Simulation summary

crystal  space group  functional  result  measured
tin monophosphide (SnP)  No. 107  PET-OMAD-S (machine-learned potential)  shear modulus (Hill average) 33.13 GPa; Young's modulus (Hill average) 83.37 GPa; elastic constant C11 145.6 GPa; elastic constant C12 66.49 GPa; elastic constant C13 38.66 GPa; elastic constant C33 46.18 GPa  -
Sc<sub>3</sub>Ir<sub>2</sub>Ag  No. 65  MACE-MPA-0 (machine-learned potential)  shear modulus (Hill average) 44.04 GPa; Young's modulus (Hill average) 118.0 GPa; Poisson's ratio (Hill average) 0.340; longitudinal speed of sound in a polycrystal 4.304 km/s; transverse speed of sound in a polycrystal 2.118 km/s; elastic Debye temperature 271.8 K  -
Rb<sub>2</sub>CaMgAs<sub>2</sub>  No. 115  GGA-PBEsol  shear modulus (Hill average) 14.66 GPa; Young's modulus (Hill average) 36.77 GPa; elastic constant C11 53.00 GPa; elastic constant C12 11.22 GPa; elastic constant C13 14.98 GPa  -
In3P2As  Imm2  DFT-LDA  shear modulus (Hill average) 32.52 GPa; Young's modulus (Hill average) 84.15 GPa; Poisson's ratio (Hill average) 0.294; Vickers hardness (empirical estimate) 4.910 GPa; longitudinal speed of sound in a polycrystal 4.616 km/s  -
CsAgF<sub>5</sub>  No. 12  PET-MAD-S 1.6 (machine-learned potential)  shear modulus (Hill average) 13.14 GPa; Young's modulus (Hill average) 33.52 GPa; Poisson's ratio (Hill average) 0.275; longitudinal speed of sound in a polycrystal 3.057 km/s; transverse speed of sound in a polycrystal 1.703 km/s; elastic Debye temperature 217.1 K  -
TiTa<sub>2</sub>W<sub>3</sub>  No. 123  EAM (force field)  shear modulus (Hill average) 101.0 GPa; Young's modulus (Hill average) 263.8 GPa; elastic constant C11 332.1 GPa; elastic constant C12 177.4 GPa; elastic constant C13 174.8 GPa; elastic constant C33 325.3 GPa  -
CoPd<sub>5</sub>  No. 65  PET-OMat-S (machine-learned potential)  shear modulus (Hill average) 57.27 GPa; Young's modulus (Hill average) 153.0 GPa; Poisson's ratio (Hill average) 0.336; longitudinal speed of sound in a polycrystal 4.565 km/s; transverse speed of sound in a polycrystal 2.269 km/s; elastic Debye temperature 309.4 K  -
PbMgSeTe  No. 160  PET-MAD-S 1.6 (machine-learned potential)  shear modulus (Hill average) 23.71 GPa; Young's modulus (Hill average) 60.71 GPa; elastic constant C11 77.64 GPa; elastic constant C12 31.53 GPa; elastic constant C13 30.96 GPa; elastic constant C33 72.88 GPa  -
Li<sub>4</sub>SnSiS<sub>6</sub>  No. 8  GGA-PBEsol  shear modulus (Hill average) 14.61 GPa; Young's modulus (Hill average) 38.47 GPa; Poisson's ratio (Hill average) 0.317; longitudinal speed of sound in a polycrystal 4.699 km/s; transverse speed of sound in a polycrystal 2.433 km/s  -
BaRh<sub>2</sub>P<sub>2</sub>  No. 139  PET-OMAD-S (machine-learned potential)  shear modulus (Hill average) 49.54 GPa; Young's modulus (Hill average) 124.8 GPa; elastic constant C11 169.3 GPa; elastic constant C12 75.62 GPa; elastic constant C13 48.02 GPa; elastic constant C33 118.4 GPa  -
Ca<sub>4</sub>GeTe<sub>5</sub>  No. 79  PET-OMAD-S (machine-learned potential)  shear modulus (Hill average) 25.08 GPa; Young's modulus (Hill average) 61.48 GPa; elastic constant C11 87.91 GPa; elastic constant C12 17.98 GPa; elastic constant C13 9.00 GPa; elastic constant C33 88.70 GPa  -
BaMoO4  Cmcm  PET-OMat-S (machine-learned potential)  shear modulus (Hill average) 11.89 GPa; Young's modulus (Hill average) 32.08 GPa; Poisson's ratio (Hill average) 0.348; longitudinal speed of sound in a polycrystal 3.524 km/s; transverse speed of sound in a polycrystal 1.699 km/s; elastic Debye temperature 209.6 K  BaMoO4 (I41/a): Debye temperature 295 K (calorimetric, relaxation calorimetry at very low temperatures)
CaCd<sub>3</sub>Ru<sub>2</sub>Zn<sub>6</sub>  No. 160  PET-OMAD-S (machine-learned potential)  shear modulus (Hill average) 37.21 GPa; Young's modulus (Hill average) 99.47 GPa; highest zone-centre vibration of the computed cell 286.1 cm⁻¹; energy of mixing from Ca2RuZn3 and Cd2RuZn3 in the R-3m structure -30.91 meV/atom; Poisson's ratio (Hill average) 0.337; longitudinal speed of sound in a polycrystal 4.271 km/s  -
wurtzite germanium carbide  -  GGA-PBEsol  shear modulus (Hill average) 154.2 GPa; Young's modulus (Hill average) 362.3 GPa; highest zone-centre vibration of the computed cell 753.6 cm⁻¹; energy of mixing from Ge and C in the P63/mmc structure 342.4 meV/atom; Poisson's ratio (Hill average) 0.175; longitudinal speed of sound in a polycrystal 8.131 km/s  -
Sn<sub>3</sub>Si<sub>2</sub>  No. 160  PET-OMAD-S (machine-learned potential)  shear modulus (Hill average) 24.31 GPa; Young's modulus (Hill average) 63.24 GPa; elastic constant C11 89.05 GPa; elastic constant C12 36.59 GPa; elastic constant C13 31.34 GPa; elastic constant C33 99.87 GPa  -
Mg<sub>5</sub>PdSn  No. 123  PET-MAD-S 1.6 (machine-learned potential)  shear modulus (Hill average) 29.76 GPa; Young's modulus (Hill average) 74.83 GPa; elastic constant C11 92.75 GPa; elastic constant C12 24.03 GPa; elastic constant C13 39.14 GPa; elastic constant C33 72.33 GPa  -